ScGaAlN3 [P3m1] | PET-OMAD-S (machine-learned potential) | elastic constant C44: 120.5 GPa | Poisson's ratio (Hill average): 0.241 | longitudinal speed of sound in a polycrystal: 8.840 km/s | transverse speed of sound in a polycrystal: 5.165 km/s | elastic Debye temperature: 801.6 K
L12 scandium trialuminide, at a pressure of 5 GPa | PBEsol | elastic constant C44: 90.54 GPa | Poisson's ratio (Hill average): 0.195 | longitudinal speed of sound in a polycrystal: 8.334 km/s | transverse speed of sound in a polycrystal: 5.133 km/s | elastic Debye temperature: 668.0 K [experimental value: ScAl3 (Pm-3m) at ambient pressure: Poisson's ratio 0.201]
NbW3 [P4/mmm, No. 123] | PET-MAD-S 1.6 (machine-learned potential) | elastic constant C44: 101.3 GPa | Poisson's ratio (Hill average): 0.281 | longitudinal speed of sound in a polycrystal: 4.555 km/s | transverse speed of sound in a polycrystal: 2.512 km/s | elastic Debye temperature: 327.8 K
NiCuAl2 [P4/mmm, No. 123] | PET-OMAD-S (machine-learned potential) | elastic constant C44: 98.20 GPa | Poisson's ratio (Hill average): 0.342 | longitudinal speed of sound in a polycrystal: 5.808 km/s | transverse speed of sound in a polycrystal: 2.845 km/s | elastic Debye temperature: 412.5 K
graphite (carbon) [P63/mmc, No. 194] | rev-vdW-DF2 | elastic constant C44: 3.69 GPa | Poisson's ratio (Hill average): 0.212 [experimental value: C44 3.9 GPa (graphite, single crystal, basal-plane shear modulus), Poisson's ratio 0.31 (graphite, polycrystal, 298 K, isotropic graphite, extrapolated to zero porosity)]
3C-carborundum [F-43m, No. 216], at a pressure of 5 GPa | PBEsol | elastic constant C44: 253.5 GPa | Poisson's ratio (Hill average): 0.184 | longitudinal speed of sound in a polycrystal: 12.28 km/s | transverse speed of sound in a polycrystal: 7.636 km/s | elastic Debye temperature: 1159 K [experimental value: SiC (3C, F-43m) at ambient pressure: Debye temperature 1200 K; SiC (cubic, F-43m) at ambient pressure: longitudinal speed of sound 11.2 km/s; SiC (phase not stated) at ambient pressure: transverse speed of sound 7.54 km/s (ceramic, armour-grade tile, density 3.152 g/cm3, ultrasonic); SiC (β (zincblende), F-43m) at ambient pressure: C44 252 GPa; SiC (β, cubic, F-43m) at ambient pressure: Poisson's ratio 0.16 (polycrystal, chemical vapor deposited)]
CuAu-ordered In0.5Ga0.5Sb | PBEsol | elastic constant C44: 31.06 GPa | Poisson's ratio (Hill average): 0.280 | Vickers hardness (empirical estimate): 3.639 GPa | longitudinal speed of sound in a polycrystal: 3.739 km/s | transverse speed of sound in a polycrystal: 2.069 km/s | elastic Debye temperature: 217.1 K
magnesium germanium nitride [P3m1, No. 156], +1.5% (0001) biaxial strain | PBEsol | elastic constant C44: 57.37 GPa | energy relative to the unstrained cell: 5.014 meV/atom | mean in-plane stress, positive in tension: 4.402 GPa | Poisson's ratio (Hill average): 0.266 | longitudinal speed of sound in a polycrystal: 7.142 km/s | transverse speed of sound in a polycrystal: 4.032 km/s
In2AlAs2Sb [I-4m2, No. 119] | PET-MAD-S 1.6 (machine-learned potential) | elastic constant C44: 36.26 GPa | Poisson's ratio (Hill average): 0.290 | Vickers hardness (empirical estimate): 4.164 GPa | longitudinal speed of sound in a polycrystal: 4.253 km/s | transverse speed of sound in a polycrystal: 2.314 km/s | elastic Debye temperature: 251.9 K
Ti [P6/mmm] | PET-OMat-S (machine-learned potential) | elastic constant C44: 49.07 GPa | Poisson's ratio (Hill average): 0.252 | longitudinal speed of sound in a polycrystal: 6.400 km/s | transverse speed of sound in a polycrystal: 3.685 km/s | elastic Debye temperature: 472.4 K [experimental value: C44 70.5 GPa (300 K, measured polycrystal stiffness); Ti (P63/mmc): Poisson's ratio 0.32 (commercially pure), longitudinal speed of sound 6.1 km/s (isotropic), transverse speed of sound 3.1 km/s; Ti (phase not stated): Debye temperature 420 K (mostly from low-temperature calorimetry)]
rock-salt LaSe [Fm-3m] | r²SCAN | elastic constant C44: 18.00 GPa | Drude plasma energy (mean over directions): 5.471 eV | resistivity times mean free path, ρλ (mean over directions): 12.07 10⁻¹⁶ Ω m² | Poisson's ratio (Hill average): 0.297 | longitudinal speed of sound in a polycrystal: 4.322 km/s | transverse speed of sound in a polycrystal: 2.320 km/s
rock-salt CaSe [Fm-3m] | PBEsol | elastic constant C44: 27.40 GPa | Poisson's ratio (Hill average): 0.227 | longitudinal speed of sound in a polycrystal: 5.027 km/s | transverse speed of sound in a polycrystal: 2.988 km/s | elastic Debye temperature: 336.1 K
ordered Zr0.25Ti0.25Hf0.5N [I-4m2, No. 119] | PET-MAD-S 1.6 (machine-learned potential) | elastic constant C44: 96.17 GPa | Poisson's ratio (Hill average): 0.251 | longitudinal speed of sound in a polycrystal: 6.325 km/s | transverse speed of sound in a polycrystal: 3.646 km/s | elastic Debye temperature: 536.7 K
LiO3Br [R3m] | PBE | elastic constant C44: 0.37 GPa
Heusler ZrCu2Al [Fm-3m, No. 225] | PBEsol | elastic constant C44: 68.41 GPa | Poisson's ratio (Hill average): 0.337 | longitudinal speed of sound in a polycrystal: 5.506 km/s | transverse speed of sound in a polycrystal: 2.733 km/s | elastic Debye temperature: 372.7 K
zinc-blende CdS [F-43m], at 4 GPa | PBEsol | elastic constant C44: 22.52 GPa | Poisson's ratio (Hill average): 0.415 | longitudinal speed of sound in a polycrystal: 4.390 km/s | transverse speed of sound in a polycrystal: 1.671 km/s | elastic Debye temperature: 197.1 K [experimental value: CdS (P63mc) at ambient pressure: Poisson's ratio 0.38, transverse speed of sound 1.76 km/s, Debye temperature 215 K (from elastic constants, low-temperature limit, T = 0); CdS (wurtzite, P63mc) at ambient pressure: longitudinal speed of sound 4.24 km/s]
AgCuAl3 [P3m1, No. 156] | SevenNet-0 (machine-learned potential) | elastic constant C44: 14.69 GPa | Poisson's ratio (Hill average): 0.457 | longitudinal speed of sound in a polycrystal: 4.533 km/s | transverse speed of sound in a polycrystal: 1.270 km/s | elastic Debye temperature: 169.0 K
face-centered cubic palladium | LDA | elastic constant C44: 84.63 GPa | Poisson's ratio (Hill average): 0.388 | longitudinal speed of sound in a polycrystal: 4.932 km/s | transverse speed of sound in a polycrystal: 2.107 km/s | elastic Debye temperature: 293.1 K [experimental value: C44 71.73 GPa (single crystal, 300 K), Poisson's ratio 0.39 (polycrystal, 295 K), longitudinal speed of sound 4.64 km/s (cubic, 0 K), transverse speed of sound 1900 m/s (fcc), Debye temperature 274 K (compiled low-temperature limit)]
rubidium azide [P4/mmm, No. 123] | PET-MAD-S 1.6 (machine-learned potential) | elastic constant C44: 2.96 GPa | Poisson's ratio (Hill average): 0.340
BaHgO2 [R-3m, No. 166] | PET-OMAD-S (machine-learned potential) | elastic constant C44: 7.05 GPa | Poisson's ratio (Hill average): 0.380 | longitudinal speed of sound in a polycrystal: 3.200 km/s | transverse speed of sound in a polycrystal: 1.406 km/s | elastic Debye temperature: 165.1 K
NbMoN [P3m1] | PET-OMat-S (machine-learned potential) | elastic constant C44: 52.26 GPa | Poisson's ratio (Hill average): 0.341 | longitudinal speed of sound in a polycrystal: 6.245 km/s | transverse speed of sound in a polycrystal: 3.071 km/s | elastic Debye temperature: 433.8 K
ZrCO4 [I41/amd, No. 141] | PET-OMAD-S (machine-learned potential) | elastic constant C44: 130.6 GPa | Poisson's ratio (Hill average): 0.270 | longitudinal speed of sound in a polycrystal: 8.627 km/s | transverse speed of sound in a polycrystal: 4.845 km/s | elastic Debye temperature: 763.3 K
chalcopyrite Ga0.5Al0.5As | SevenNet-0 (machine-learned potential) | elastic constant C44: 36.91 GPa | Poisson's ratio (Hill average): 0.293 | Vickers hardness (empirical estimate): 4.537 GPa | longitudinal speed of sound in a polycrystal: 4.869 km/s | transverse speed of sound in a polycrystal: 2.635 km/s | elastic Debye temperature: 305.0 K
B1 caesium fluoride | PBE | elastic constant C44: 7.96 GPa | Poisson's ratio (Hill average): 0.302 | longitudinal speed of sound in a polycrystal: 2.755 km/s | transverse speed of sound in a polycrystal: 1.468 km/s | elastic Debye temperature: 159.8 K [experimental value: C44 7.58 GPa (rocksalt), Poisson's ratio 0.323 (NaCl structure, polycrystal, 298 K, Voigt-Reuss-Hill average of single-crystal constants, from single-crystal elastic constants), Debye temperature 245 K (from measurements near half the Debye temperature)]
TiWC [P3m1] | PET-OMat-S (machine-learned potential) | elastic constant C44: 87.91 GPa | Poisson's ratio (Hill average): 0.290 | longitudinal speed of sound in a polycrystal: 5.881 km/s | transverse speed of sound in a polycrystal: 3.196 km/s | elastic Debye temperature: 455.4 K
cubic barium dichloride [Fm-3m, No. 225] | LDA | elastic constant C44: 12.22 GPa | Poisson's ratio (Hill average): 0.337 | longitudinal speed of sound in a polycrystal: 3.891 km/s | transverse speed of sound in a polycrystal: 1.930 km/s | elastic Debye temperature: 207.3 K
ZnCSe3 [R-3c, No. 167] | MACE-MPA-0+D3(BJ) (machine-learned potential) | elastic constant C44: 14.00 GPa | Poisson's ratio (Hill average): 0.354 | longitudinal speed of sound in a polycrystal: 3.676 km/s | transverse speed of sound in a polycrystal: 1.746 km/s | elastic Debye temperature: 214.1 K
scheelite-type NaO4I | PET-OMAD-S (machine-learned potential) | elastic constant C44: 10.10 GPa | Poisson's ratio (Hill average): 0.315 | longitudinal speed of sound in a polycrystal: 3.267 km/s | transverse speed of sound in a polycrystal: 1.699 km/s | elastic Debye temperature: 232.5 K
CSi5 [I-4m2, No. 119] | PBEsol | elastic constant C44: 85.57 GPa | Poisson's ratio (Hill average): 0.248 | Vickers hardness (empirical estimate): 10.46 GPa | longitudinal speed of sound in a polycrystal: 8.953 km/s | transverse speed of sound in a polycrystal: 5.182 km/s | elastic Debye temperature: 674.6 K
Ta2VMoC2 [P3m1] | MACE-MPA-0 (machine-learned potential) | elastic constant C44: 85.27 GPa | Poisson's ratio (Hill average): 0.318 | longitudinal speed of sound in a polycrystal: 6.182 km/s | transverse speed of sound in a polycrystal: 3.196 km/s | elastic Debye temperature: 455.1 K
copper [Fm-3m, No. 225] | PBEsol | elastic constant C44: 93.74 GPa | Drude plasma energy (mean over directions): 9.061 eV | resistivity times mean free path, ρλ (mean over directions): 6.533 10⁻¹⁶ Ω m² | Poisson's ratio (Hill average): 0.340 | longitudinal speed of sound in a polycrystal: 5.158 km/s | transverse speed of sound in a polycrystal: 2.538 km/s [experimental value: C44 75.4 GPa (single crystal, 298 K, adiabatic), plasma energy 8.9 eV, Poisson's ratio 0.35 (298 K), longitudinal speed of sound 5.01 km/s (approximate), transverse speed of sound 2300 m/s (298 K)]
Al3AsSb2 [P3m1] | PET-OMAD-S (machine-learned potential) | elastic constant C44: 26.15 GPa | Poisson's ratio (Hill average): 0.270 | Vickers hardness (empirical estimate): 4.448 GPa | longitudinal speed of sound in a polycrystal: 4.778 km/s | transverse speed of sound in a polycrystal: 2.682 km/s | elastic Debye temperature: 296.2 K